Q: What does CHGNet 0.3.0 (machine-learned potential) give for TaNBr (Cmmm) (remark: doubtful: it relaxed to a cell whose proportions differ from the given one's by over 8%)?
A: The V/N is 17.9 Å³/atom.

Task: estimate the PET-MAD-S 1.6 (machine-learned potential) result for TiTaSi2 (Pmmm).
Answer: V/N 15.0 Å³/atom

In the lab, NiAl (Pm-3m) shows a volume of 11.96 Å³/atom (diffraction).
Q: What does PBEsol give for NiAl (nickel monoaluminide) (P-6m2)?
A: The V/N is 12.2 Å³/atom.

Q: What does PBE give for ordered Sn1.5Ge1.5P4 (R-3m)?
A: The calculated band-gap energy is 0.00 eV.